Crystal  Symmetry  System  Theory  Remark  Result  expt.
MgPt₆Sn  P4/mmm, no. 123  -  HSE03+SOC  -  theoretical energy gap 0.00 eV  -
open-framework Si (Si24)  Cmcm  -  PBEsol  -  B0 82 GPa  bulk modulus = 91 GPa (powder, synchrotron X-ray diffraction in a diamond anvil cell)
MgSiP₂O₈  C2/m, no. 12  -  r2SCAN  -  lowest ω_opt(Γ) (< 0 if imaginary) 151.8 cm⁻¹; isotropic average of the lattice thermal conductivity tensor at 300 K 10.61 W/m-K; direction-averaged lattice contribution to the thermal conductivity at 300 K with every element isotopically pure 10.69 W/m-K  -
W₂Ni₄Al₃Ge₃  I4/mmm, no. 139  -  HSE06  -  E_f -0.13 eV/atom  -
K₃Ag₃Bi₂  R-3m, no. 166  -  HSE06  -  theoretical energy gap 1.54 eV  -
CaMgZnWO₆  R3, no. 146  -  PBEsol  -  E_f -2.37 eV/atom  -
2H beta-gallium selenide  -  at 1 GPa  vdW-DF2  -  average volume per atom 27.1 A^3/atom  GaSe (P63/mmc) at ambient pressure: volume = 24.24 Å³/atom (diffraction)
MgGa₂GeO₆  R3, no. 146  -  DD-r2SCANH  -  theoretical energy gap 6.36 eV  -
Ti2MnB6  R-3m  -  LDA  doubtful: it includes the strain energy of another functional's geometry  E_f -0.77 eV/atom  -
NaSnI₃  Cmc2₁, no. 36  -  r2SCAN+rVV10  -  average volume per atom 38.8 A^3/atom  -
Zn₄Si  Im-3m, no. 229  -  PET-MAD-S 1.6 (machine-learned potential)  without LO-TO splitting  highest optical phonon frequency at Γ 364 cm⁻¹  -
L12 Pt₃Ti  -  -  WC  -  E_f -0.89 eV/atom  -
cubic perovskite barium ruthenate  -  -  OFR2  -  DOS spin polarization near EF -10.87 %  -
SrCaTi₂O₆  Pmc2₁, no. 26  -  HSE06  -  average volume per atom 11.5 A^3/atom  -
Zr₄P₂Se₃S  Pm, no. 6  -2.25% uniaxial deformation along [100], cell otherwise fixed  rVV10  -  theoretical energy gap 0.00 eV  -
φ-AgIn2  I4/mcm  -  BEEF-vdW  -  average volume per atom 24.6 A^3/atom  volume = 22.17 Å³/atom (diffraction)
Ga₃Al₂NSb₄  R3m, no. 160  -  r2SCAN  -  average volume per atom 25.7 A^3/atom  -
ordered ZnSe₀.₅Te₀.₅  I-42d, no. 122  -  Stillinger-Weber (force field)  -  average volume per atom 25.6 A^3/atom  -
Cu₂MgSnS₂Se₂  C2, no. 5  -  HSE06  -  average volume per atom 22.5 A^3/atom  -
In₂Al₂GaP₄As  Imm2, no. 44  -  PET-OMat-S+D3(BJ) (machine-learned potential)  -  modulus of rigidity (Hill average) 38.47 GPa; E_VRH 98.25 GPa; highest Γ-point phonon frequency of the simulation cell 441.6 cm⁻¹; In₂Al₃P₄As–In₂Ga₃P₄As mixing energy (Imm2 endmembers as reference) -3.674 meV/atom; Hill-averaged Poisson ratio 0.277; Vickers hardness predicted by an empirical model 5.809 GPa  -
SrAg5  F-43m  at 0.5 GPa  HSE06  -  lowest ω_opt(Γ) (< 0 if imaginary) 49.96 cm⁻¹  -
Hg2Be4S3Se3  P3m1  -  PBEsol  -  E_f -0.60 eV/atom  -
Sc₃GaPb  Pm-3m, no. 221  -  PBEsol  -  lowest ω_opt(Γ) (< 0 if imaginary) 60.91 cm⁻¹  -
AlB2-type tantalum diboride  P6/mmm, no. 191  -  r2SCAN  without LO-TO splitting  highest optical phonon frequency at Γ 810 cm⁻¹  -